AlIr$_{2}$HfSr (I$\bar{4}$m2), Ta$_{Hf}$ center, site fraction 1/5 / PBEsol / density of states within about 0.4 eV of the Fermi level 0.527 states/eV per atom
Al$_{2}$Mo$_{3}$C (P4$_{1}$32), Mg$_{Mo}$ center, site fraction 1/12 / OFR2 / density of states within about 0.4 eV of the Fermi level 0.546 states/eV per atom
Rh$_{3}$W (P6$_{3}$/mmc), Ag$_{Rh}$ center, site fraction 1/18 / HSE06 / density of states within about 0.4 eV of the Fermi level 0.502 states/eV per atom
VMnCsCl$_{6}$ (P312) / r2SCAN (remark: doubtful: the run may have ended in a false, metastable or unconverged electronic or spin state) / density of states within about 0.4 eV of the Fermi level 0.407 states/eV per atom
AgCuNiSn (P21/m), neutral Cu vacancy, 32-atom cell / optPBE-vdW / density of states within about 0.4 eV of the Fermi level 0.401 states/eV per atom
AlZn$_{3}$Cu$_{4}$Ca$_{2}$ (P$\bar{4}$m2), neutral Va$_{Zn}$ center (5-fold site), supercell of 30 atoms / r2SCAN+D3(BJ) / density of states within about 0.4 eV of the Fermi level 0.413 states/eV per atom
Sc2GeTe (R-3m), neutral Sc vacancy, 28-atom cell / HSE12s / density of states within about 0.4 eV of the Fermi level 0.258 states/eV per atom
L12 PtFe$_{3}$ (Pm$\bar{3}$m), Ru$_{Fe}$ center, site fraction 1/24 / BEEF-vdW / density of states within about 0.4 eV of the Fermi level 1.138 states/eV per atom / spin polarisation near the Fermi level -34.62 % / net spin moment of the cell 63.13 μB / largest spin moment on one atom 2.726 μB
Cu$_{2}$CoRu (P4/mmm), Pt$_{Co}$ center, site fraction 1/9 / HISS / density of states within about 0.4 eV of the Fermi level 0.385 states/eV per atom / spin polarisation near the Fermi level -28.13 % / net spin moment of the cell 32.84 μB / largest spin moment on one atom 2.306 μB
Cu$_{9}$NiPt$_{2}$ (P$\bar{3}$m1), Fe$_{Pt}$ center, site fraction 1/6 / PBEsol / density of states within about 0.4 eV of the Fermi level 0.603 states/eV per atom / spin polarisation near the Fermi level -22.39 % / net spin moment of the cell 3.76 μB / largest spin moment on one atom 2.887 μB
AlMn$_{6}$V$_{5}$ (Immm) / r2SCAN+rVV10 (remark: doubtful) / density of states within about 0.4 eV of the Fermi level 0.443 states/eV per atom / spin polarisation near the Fermi level 25.67 % / largest spin moment on one atom 2.723 μB
Ta6AlGe (Pm-3), neutral Al-on-Ge antisite, 32-atom cell / r2SCAN / density of states within about 0.4 eV of the Fermi level 1.041 states/eV per atom
AlInMg (P4/nmm) / r2SCAN+SOC (remark: doubtful) / density of states within about 0.4 eV of the Fermi level 0.439 states/eV per atom
Cu$_{3}$Ag$_{5}$ (Pmm2) / HSE06 / density of states within about 0.4 eV of the Fermi level 0.229 states/eV per atom
NbCaSi$_{2}$O$_{7}$ (C2), neutral F$_{i}$ center, supercell of 33 atoms / HSE06 / density of states within about 0.4 eV of the Fermi level 0.244 states/eV per atom
Hf2Ru6B (Fm-3m), Cl substituting for B, 1 in 4 / r2SCAN+D3(BJ)-ATM / density of states within about 0.4 eV of the Fermi level 0.884 states/eV per atom
fluorite-type CoSi$_{2}$ (Fm$\bar{3}$m), Ni$_{Si}$ center, site fraction 1/32 / HSE06 / density of states within about 0.4 eV of the Fermi level 0.300 states/eV per atom
Sc$_{8}$As$_{4}$S$_{3}$ (C2/m), Zr$_{Sc}$ center (next to 2 As and 3 S), site fraction 1/16 / r2SCAN+rVV10 / density of states within about 0.4 eV of the Fermi level 0.400 states/eV per atom
BiY$_{2}$O$_{2}$ (I4/mmm), In$_{Bi}$ center, with 11.1% indium / r2SCAN+SOC (remark: doubtful) / density of states within about 0.4 eV of the Fermi level 0.171 states/eV per atom
IrB (P-6m2), Cl substituting for B, 1 in 18 / r2SCAN / density of states within about 0.4 eV of the Fermi level 0.299 states/eV per atom
Mg3ZrIr4 (Im-3m) / vdW-DF-cx / density of states within about 0.4 eV of the Fermi level 0.357 states/eV per atom
FePtCu2 (P4mm), neutral Pt vacancy, 32-atom cell / rMS-RPBEl / density of states within about 0.4 eV of the Fermi level 0.607 states/eV per atom / spin polarisation near the Fermi level -37.97 % / net spin moment of the cell 25.35 μB / largest spin moment on one atom 2.956 μB
Cu$_{5}$NiPt$_{2}$ (Pbam), neutral Va$_{Cu}$ center (site 2 of 3), supercell of 32 atoms / SOGGA / density of states within about 0.4 eV of the Fermi level 0.885 states/eV per atom
Y$_{5}$Sb$_{3}$ (P6$_{3}$/mcm), neutral Va$_{Y}$ center (8-fold site), supercell of 32 atoms / r2SCAN / density of states within about 0.4 eV of the Fermi level 0.691 states/eV per atom
GeS (Cmcm) / PBEsol+D3(BJ) / density of states within about 0.4 eV of the Fermi level 0.074 states/eV per atom
PtScMg (Pnma) / LDA / density of states within about 0.4 eV of the Fermi level 0.667 states/eV per atom
InPt$_{4}$Sr (F$\bar{4}$3m) / WC / density of states within about 0.4 eV of the Fermi level 0.420 states/eV per atom
NiZnYGe$_{2}$ (I$\bar{4}$m2), La$_{Y}$ center, site fraction 1/5 / BEEF-vdW / density of states within about 0.4 eV of the Fermi level 0.272 states/eV per atom
GaAu$_{2}$Mn (Fm$\bar{3}$m), neutral Mn$_{Au}$ center, supercell of 32 atoms / r2SCAN / density of states within about 0.4 eV of the Fermi level 0.356 states/eV per atom / spin polarisation near the Fermi level -24.22 % / net spin moment of the cell 38.04 μB / largest spin moment on one atom 4.262 μB
Fe$_{3}$LaSr$_{2}$O$_{9}$ (P$\bar{3}$m1) / r2SCAN+rVV10 / density of states within about 0.4 eV of the Fermi level 0.218 states/eV per atom / spin polarisation near the Fermi level -13.72 % / largest spin moment on one atom 3.370 μB [measured: Fe3LaSr2O9 (P-3c1): ordered moment = 3.28 μB (for Fe, 5 K, neutron powder diffraction)]
Mn5Si3-type Y$_{5}$Si$_{3}$, La$_{Y}$ center (8-fold site), site fraction 1/20 / PBEsol / density of states within about 0.4 eV of the Fermi level 0.692 states/eV per atom
NbO (Pm$\bar{3}$m), Pb$_{Nb}$ center, site fraction 1/12 / PBEsol / density of states within about 0.4 eV of the Fermi level 0.391 states/eV per atom